Within LDA, alpha-GeS is found to have a theoretical E_gap of 0.96 eV. In the lab, it shows a band gap of 1.6 eV. the PtNiCuAl2 (11-20) surface [P3m1, trigonal] (8.1 Å film) was studied in PBEsol, where its average nearest-neighbor distance equals 2.429 angstrom, its z_max − z_min of the slab's atomic positions equals 6.207 angstrom and its minimum nearest-neighbour distance equals 2.369 angstrom. In2GaAl3P6 [Cm] was studied in PBE, where its avg. distance from Ga to its 4 NNs equals 2.379 angstrom and its avg. distance from In to its 4 NNs equals 2.541 angstrom. Ti2WSi3Ge3 [C2] was studied in PBEsol, where its V/N equals 14.4 Å3/atom. The (001) surface of PdCu3As2 [P-4m2] (5.9 Å film) was studied in LDA, where its average nearest-neighbor distance equals 2.578 angstrom, its z_max − z_min of the slab's atomic positions equals 3.698 angstrom and its minimum nearest-neighbour distance equals 2.547 angstrom. Within revPBE, Ga4AlP5 [R3m, rhombohedral] is found to have a reciprocal of the direction-averaged inverse hole effective mass of 0.248 m_e. Within PBE0+D3(BJ)-ATM, the (11-20) surface of CdZn3O4 [P3m1] (8.4 Å film) is found to have a theoretical E_gap of 3.11 eV. When CdZn3O4 (alloy, P63mc) is measured, the band gap is 2.46 eV (film, near-band-edge luminescence). the YNi2Si2 (100) surface [I4/mmm, tetragonal] (5.9 Å film) was studied in PBEsol, where its density of states N(E) averaged over approximately EF ± 0.2 eV equals 0.609 states/eV per atom. Cu2SnBi [P-6m2, hexagonal] was studied in PBE+D3 (remark: doubtful), where its average vF equals 8.416 10⁵ m/s. P substituting for As in tetragonal BaFe2As2 [I4/mmm] (25% P) was studied in LAK (remark: doubtful), where its density of states N(E) averaged over approximately EF ± 0.4 eV equals 0.641 states/eV per atom. A 2D form of BAs [P-6m2, hexagonal] (3 layers) was studied in LDA, where its cleaving energy equals 0.16 J m⁻². The (010) surface of La2PtAu [Amm2] (3.9 Å film) was studied in optB88-vdW, where its density of states N(E) averaged over approximately EF ± 0.2 eV equals 1.049 states/eV per atom. Within PBE, the (11-20) surface of PdCoOSe [R3m] (7.9 Å film) is found to have an E_surf of 0.39 J m⁻². Within PBE, the InGaSb2 (11-20) surface [P3m1, trigonal] (6.8 Å film) is found to have an average nearest-neighbor distance of 2.729 angstrom, a z_max − z_min of the slab's atomic positions of 5.181 angstrom and a minimum nearest-neighbour distance of 2.661 angstrom. Within LDA, a sheet of tetradymite-type Sb2SeTe2 [R-3m] (1 layer) is found to have a theoretical E_gap of 0.61 eV. Experimentally, bulk Sb2SeTe2 (R-3m) has a band gap of 0.34 eV (296 K, optical transmission). The (10-10) surface of 4H-SiC [P63mc] (8.0 Å film, hydrogen-capped) was studied in RPBE+D3, where its electron affinity (EA) equals 2.20 eV. Within PBE, the (11-20) surface of LiNiSSe [P3m1] (5.2 Å film) is found to have a density of states N(E) averaged over approximately EF ± 0.2 eV of 0.700 states/eV per atom. Within PBE+D3(BJ), In3AlP3As [Pm] is found to have a theoretical max. energy gap near EF of 0.807 eV and a theoretical occupied-unoccupied gap of 0.807 eV. Within LDA, the zinc-blende SiGe (110) surface [F-43m, cubic] (5.9 Å film, hydrogen-capped) is found to have a surface energy referenced to the bulk and molecular H2 of 0.183 J m⁻². The (010) surface of FeAs2 [Pnnm] (8.8 Å film) was studied in LDA (remark: doubtful), where its E_surf equals 1.75 J m⁻². RbKCl2 [P4/mmm, tetragonal] was studied in MACE-MPA-0 (machine-learned potential), where its V/N equals 35.1 Å3/atom. Within rev-vdW-DF2, the neutral aluminum vacancy in fluorite-type PtAl2 (48-atom cell) is found to have a density of states N(E) averaged over approximately EF ± 0.4 eV of 0.384 states/eV per atom. Within PET-OMat-S (machine-learned potential), WMo2AlN4 [Cm, monoclinic] is found to have a V/N of 12.3 Å3/atom. the CoNiSi4 (101) surface [P4/mmm, tetragonal] (12.4 Å film) was studied in PBEsol, where its density of states N(E) averaged over approximately EF ± 0.2 eV equals 0.270 states/eV per atom.